Simulation summary

V2TaSn (Cmcm) by r2SCAN meta-GGA → lowest zone-center optical phonon frequency (negative if imaginary) 88.58 1/cm
Ge6SSeTe4 (P3m1) by r2SCAN+rVV10 → CBM effective mass 0.23 mₑ
GaKH2 (Cmcm) by BLYP (remark: doubtful: it includes the strain energy of another functional's geometry) → ΔHf -0.34 eV per atom
ZnMg3O4 (P-6m2), uniaxial [11-20] strain of +1% by HSE06 hybrid DFT → calculated smallest direct gap 4.513 eV
Cu4TiTe4 (I-42m), at 8 GPa by r2SCAN meta-GGA (remark: without LO-TO splitting) → highest-frequency Γ mode without LO–TO splitting 311 1/cm
Zn5CuPd2 (I4/mmm) by r2SCAN+rVV10 → DOS within ~0.2 eV of EF 0.307 states/eV per atom
ZnAgY4 (P4/mmm) by MACE-MPA-0 (machine-learned potential) → mean atomic volume 27.1 A^3/atom
GaYOSe2 (P4/nmm), at the lattice parameters of YInOSe2 by HISS+SOC → calculated electronic band gap 1.86 eV
Zn3Au (Pm-3m) by AM05 → K0 118 GPa
Cd3MgS4 (P3m1), uniaxially strained by +3% along [0001], zero transverse strain by r2SCAN meta-GGA → calculated electronic band gap 1.84 eV
HfNa2Rb2S4 (C222) by r2SCAN meta-GGA → mean atomic volume 32.5 A^3/atom
In4AuAgSc6 (I4/mmm) by DFT (PBEsol) → C33 98.41 GPa, C44 59.11 GPa, Poisson's ratio (Hill) 0.312, isotropic aggregate VP 4.330 km/s, polycrystalline shear wave velocity 2.262 km/s, Debye temperature from elastic wave velocities 273.8 K
Al8CoTi2 (P4/mmm) by MACE-MPA-0 (machine-learned potential) → mean atomic volume 15.3 A^3/atom
Rb2SeCl4Br2 (I4/mmm) by BLYP → ΔHf -1.09 eV per atom
Zr2Te3SeCl4 (Cm), +3% shear strain between [100] and [010] by HSE06 hybrid DFT → average nearest-neighbor distance 2.566 angstrom, min. Se–1NN distance 2.501 angstrom, distance from selenium to the furthest atom in its first coordination sphere 3.125 angstrom
BiAlScLiO6 (R3), uniaxial [1-100] strain of +1.5% by AM05 → mean atomic volume 11.3 A^3/atom
In4AuPtSc6 (I4/mmm) by r2SCAN meta-GGA → ΔHf -0.73 eV per atom
Hg2ZnRb3Cs3Te3 (Imm2) by r2SCAN meta-GGA → ε∞ (isotropic average) 5.560, long-wavelength index of refraction (isotropic average) 2.358
AgRb5O2Te (P4/mmm) by SevenNet-l3i5 (machine-learned potential) → lowest zone-center optical phonon frequency (negative if imaginary) 36.80 1/cm
Hf3TaCN3 (Pm-3m) by PET-OMAD-S (machine-learned potential) → K0 266 GPa
Al2W3MoTi6 (I4mm) by PET-OMat-S (machine-learned potential) → ΔHf -0.16 eV per atom
AgAuMg2 (Fm-3m) by DFT (PBEsol) → electron-phonon coupling strength λ 0.269, electronic mean free path ℓ at 300 K 21.90 nm
Sc2CsRbS4 (P-6m2) by PET-OMAD-S (machine-learned potential) (remark: without LO-TO splitting) → highest-frequency Γ mode without LO–TO splitting 361 1/cm
cubic TiBaO3 by PET-MAD-S 1.6 (machine-learned potential) → mean atomic volume 12.7 A^3/atom; vs observed: volume 13.61 Å³/atom (diffraction)
Ru3As7P5 (P1), uniaxial [010] strain of +1% by r2SCAN meta-GGA → mean atomic volume 17.7 A^3/atom
Sn5C3 (R3m) by r2SCAN meta-GGA → lowest zone-center optical phonon frequency (negative if imaginary) 25.69 1/cm
Ga2In4P5As (P3m1) by PET-OMat-S (machine-learned potential) → lowest zone-center optical phonon frequency (negative if imaginary) 33.75 1/cm, average lattice thermal conductivity at 300 K 18.41 W/m-K, κ_lat ⊥ c at 300 K 19.53 W/m-K, lattice thermal conductivity in the c direction at 300 K 16.18 W/m-K, isotropic average of the lattice thermal conductivity tensor at 300 K in the absence of isotopic disorder 18.56 W/m-K
SnRu2Zr (Fm-3m) by MACE-MPA-0 (machine-learned potential) → mean atomic volume 16.8 A^3/atom
AlRbC2O6 (R-3) by r2SCAN meta-GGA → lowest zone-center optical phonon frequency (negative if imaginary) 92.12 1/cm, average lattice thermal conductivity at 300 K 4.326 W/m-K, κ_lat ⊥ c at 300 K 5.651 W/m-K, lattice thermal conductivity in the c direction at 300 K 1.677 W/m-K, isotropic average of the lattice thermal conductivity tensor at 300 K in the absence of isotopic disorder 4.354 W/m-K
Ir7Ti (Fm-3m) by r2SCAN+SOC → calculated electronic band gap 0.00 eV
RhFe3 (Pm-3m) by DFT (PBEsol) (remark: not the ground state) → total magnetic moment per atom 0.79 Bohr magnetons per atom; vs observed: Fe0.75Rh0.25 (alloy): saturation moment per atom 2.39 μB (0 K)
rock-salt ZrC, (110) biaxial strain, ε = -3% by r2SCAN meta-GGA → mass density 6.855 g/cm^3, average nearest-neighbor distance 2.285 angstrom, min. C–1NN distance 2.285 angstrom, distance from carbon to the furthest atom in its first coordination sphere 2.341 angstrom, (110) out-of-plane strain 1.663 %; vs observed: unstrained ZrC (Fm-3m): density 6.7 g/cm³ (theoretical density)